When ordered SrSe0.75S0.25 (No. 166) is calculated with r2SCAN+rVV10, the V/N is 30 Å³ per atom.
We ran r2SCAN+rVV10 on La3LiSe4 (No. 65) and found that its V/N is 27 Å³ per atom.
When AuTl8 (No. 139) is calculated with r²SCAN, the V/N is 29 Å³ per atom.
We ran r²SCAN on GeHoMn (No. 62) and found that its V/N is 20 Å³ per atom. When it is measured, the volume is 19.36 Å³/atom (diffraction).
When manganese metasilicate clinopyroxene is calculated with r2SCAN+U, the V/N is 12 Å³ per atom. Experiment gives it a volume of 11.39 Å³/atom (diffraction).
We ran r2SCAN+rVV10 on AsKMg (No. 129) and found that its V/N is 26 Å³ per atom.
When O7TiV2 (No. 205) is calculated with r2SCAN+U, the V/N is 16 Å³ per atom.
When Bi3La4Se (No. 13) is calculated with r2SCAN+rVV10, the V/N is 34 Å³ per atom.
We ran HSE06+D3 on stibioclaudetite (SbAsO3) (P21/c) and found that its V/N is 16 Å³ per atom. In the lab, it shows a volume of 16.22 Å³/atom (diffraction).
When Ca2In2S5 (No. 62) is calculated with r²SCAN, the V/N is 23 Å³ per atom.
We ran B3LYP on silicon monoselenide (No. 63) and found that its V/N is 42 Å³ per atom.
When La2P6Pd21 (No. 225) is calculated with r²SCAN, the V/N is 16 Å³ per atom.
We ran r²SCAN on N2Pb3Sr9 (No. 164) and found that its V/N is 32 Å³ per atom.
When AgO2Pt (No. 10) is calculated with HSE06, the V/N is 14 Å³ per atom.
We ran r²SCAN on CuMn2Te4 (No. 227) and found that its V/N is 26 Å³ per atom.
When Co4CuInTe8 (No. 216) is calculated with r²SCAN, the V/N is 24 Å³ per atom.